Computed values

At the HSE06 level, monoclinic K₂CeAcSe₄ (space group P2/m) shows a computed direct gap Eg^dir of 3.14 eV. According to r2SCAN+rVV10, trigonal AlSiAsSe (space group P3m1) has a computed direct gap Eg^dir of 1.90 eV. At the HSE06 level, rhombohedral SrZrN₂ (space group R3̄m) shows a computed direct gap Eg^dir of 1.73 eV and a computed band gap with SOC of 1.15 eV. According to HSE06, monoclinic K₂Cd(SeCN)₄·2H₂O (space group C2/c) has a computed direct gap Eg^dir of 4.00 eV and a computed band gap with SOC of 3.99 eV. At the HSE06 level, tetragonal Y₂Ti₂O₅Se₂ (space group I4/mmm) shows a computed direct gap Eg^dir of 1.29 eV, a computed band gap with SOC of 1.14 eV and a computed min. direct gap (incl. SOC) of 1.14 eV. At the r²SCAN level, TlRu(HF2)F4 (space group P1) shows a computed direct gap Eg^dir of 0.90 eV and a computed band gap with SOC of 0.88 eV. At the HSE06 level, triclinic NaBiH₂F₈ (space group P1̄) shows a computed direct gap Eg^dir of 5.16 eV, a computed band gap with SOC of 5.15 eV and a computed min. direct gap (incl. SOC) of 5.20 eV. According to HSE06, monoclinic LiSr₂CeSe₄ (space group P2/m) has a computed direct gap Eg^dir of 2.24 eV. At the r2SCAN+rVV10 level, monoclinic C₆H₄N₆O₈Pb₃ (space group C2/c) shows a computed direct gap Eg^dir of 3.82 eV and a computed band gap with SOC of 3.57 eV. According to r2SCAN+rVV10, monoclinic C₃H₅Cl₃MnN₂ (space group C2/c) has a computed direct gap Eg^dir of 3.16 eV. At the HSE06 level, monoclinic Li₂NiCo(PO₄)₂ (space group P2₁/m) shows a computed direct gap Eg^dir of 4.67 eV. At the HSE06 level, alpha-BiB₃O₆ (space group C2) shows a computed direct gap Eg^dir of 5.85 eV, a computed band gap with SOC of 4.86 eV and a computed min. direct gap (incl. SOC) of 5.14 eV. As measured, BiB3O6 (C2) has a band gap of 4.55 eV (single crystal). At the HSE06 level, monoclinic K₃TiCl₆ (space group P2₁/c) shows a computed direct gap Eg^dir of 2.81 eV. According to HSE06, cubic SrPbF₆ (space group Fm3̄m) has a computed direct gap Eg^dir of 6.11 eV, a computed band gap with SOC of 6.03 eV and a computed min. direct gap (incl. SOC) of 6.13 eV. According to r²SCAN, monoclinic Ce(CN₂)Cl (space group P2₁/m) has a computed direct gap Eg^dir of 1.02 eV. According to HSE06, C7H4Ag2O6S (space group P-1) has a computed direct gap Eg^dir of 4.14 eV and a computed band gap with SOC of 4.09 eV.